First-principles data

ZnSb<sub>2</sub>Se [R3m, rhombohedral] was studied in HSEsol, where its volume equals 28.1 Å³/atom.
As measured, Cu2V2O7 (C2/c) has a bulk modulus of 53.9 GPa (single crystal, single-crystal X-ray diffraction in helium). Within r2SCAN+U, Cu<sub>2</sub>V<sub>2</sub>O<sub>7</sub> [P2<sub>1</sub>/c, monoclinic] is found to have a bulk modulus of 82 GPa.
TeSe [P4/nmm, tetragonal] was studied in r2SCAN+rVV10, where its energy of formation equals 0.19 eV/atom.
Within r2SCAN+rVV10, BiSbAsTe<sub>3</sub>SI [R3m, rhombohedral] is found to have a density of 6.27 g/cm³, an energy above competing phases of 39 meV/atom and a cohesive energy of 2.73 eV/atom.
Within DFT-r2SCAN, HfAl4C4 [R-3m] is found to have a shear modulus of 140 GPa and a Young's modulus of 337 GPa.
BeSi<sub>4</sub>C<sub>4</sub> [R3m, rhombohedral] was studied in DFT-r2SCAN, where its net moment equals 0.00 μB/atom.
Li<sub>2</sub>BaMo<sub>2</sub>O<sub>8</sub> [C2/c, monoclinic] was studied in DFT-r2SCAN, where its bulk modulus equals 37 GPa.
Within DFT-r2SCAN, the (111) surface of HfO2 [Pbca] is found to have a surface energy of 1.37 J/m2.
KAsP<sub>2</sub>O<sub>7</sub> [P2<sub>1</sub>/c, monoclinic] was studied in DFT-r2SCAN, where its shear modulus equals 15 GPa and its Young's modulus equals 36 GPa.
Within DD-r2SCANH with spin-orbit coupling, β-K2SO4-type Ba<sub>2</sub>SiO<sub>4</sub> is found to have a computed band gap of 7.96 eV.
Within DFT-r2SCAN, YFe<sub>3</sub>IrAs<sub>12</sub> [R-3, rhombohedral] is found to have a net moment of 0.00 μB/atom.
Within the Bethe-Salpeter equation for an X-ray absorption spectrum (on r2SCAN's bands), CAsOF7 [P21/c] is found to have a cross-section at the first peak of the C K edge by the Bethe-Salpeter equation of 9.80 Mb.